{"compound": "ZnO2", "space_group": "P42/mnm", "method": "DFT-PBEsol", "average volume per atom [Å^3/atom]": 10}
{"compound": "monoclinic N4 Sc2 Ta1 Zr1", "space_group": "P2/m, #10", "method": "DFT-PBEsol", "average volume per atom [Å^3/atom]": 11}
{"compound": "Sc2InO", "space_group": "R-3m", "method": "DFT-r2SCAN", "average volume per atom [Å^3/atom]": 17}
{"compound": "orthorhombic C1 Sr3", "space_group": "Cmme, #67", "system": "at 2 GPa", "method": "DFT-PBEsol", "average volume per atom [Å^3/atom]": 31}
{"compound": "orthorhombic Mo2 Re1 S8 V1", "space_group": "Imm2, #44", "system": "-1.2% biaxial strain in the (010) plane", "method": "r²SCAN+D3(BJ)", "average volume per atom [Å^3/atom]": 17}
{"compound": "CoPSe", "space_group": "P21/c", "system": "+1.2% biaxial strain in the (100) plane", "method": "DFT-r2SCAN", "average volume per atom [Å^3/atom]": 15}
{"compound": "Chevrel-phase Mo₃Te₄", "system": "-2% uniaxial strain along [0001]", "method": "HISS", "average volume per atom [Å^3/atom]": 26, "lab value": "unstrained Mo3Te4 (R-3): volume 24.94 Å³/atom (293 K, diffraction)"}
{"compound": "β-PbO₂", "system": "-0.5% biaxial strain in the (110) plane", "method": "SCAN+rVV10", "average volume per atom [Å^3/atom]": 14, "lab value": "unstrained PbO2 (P42/mnm): volume 13.87 Å³/atom (diffraction)"}
{"compound": "cubic PbVO₃", "space_group": "Pm3̄m, #221", "method": "PET-OMat-S (machine-learned potential)", "average volume per atom [Å^3/atom]": 12, "lab value": "PbVO3 (P4mm): volume 13.49 Å³/atom (293 K, diffraction)"}
{"compound": "tetragonal Al4 As3 Ga1 N2", "space_group": "I4̄m2, #119", "system": "at 12 GPa", "method": "r²SCAN-L", "average volume per atom [Å^3/atom]": 15}
{"compound": "cubic Lu1 Ni1 Zn4", "space_group": "F4̄3m, #216", "method": "HISS", "average volume per atom [Å^3/atom]": 16}
{"compound": "trigonal Au3 Ca2 In2 Pd1", "space_group": "P3m1, #156", "method": "MACE-MPA-0 (machine-learned potential)", "average volume per atom [Å^3/atom]": 23}